Calculated properties

## perovskite SrFeO$_3$, alternating spin-up and spin-down (001) planes
GGA-PBE results
cell volume per atom: 11.5 Å³/atom

## Li$_2$ThN$_2$ in P$\bar{3}$, no. 147, pressure: 6 GPa
r²SCAN results
cell volume per atom: 12.4 Å³/atom
expt.: Li2ThN2 (P-3) at ambient pressure: volume 13.11 Å³/atom (diffraction)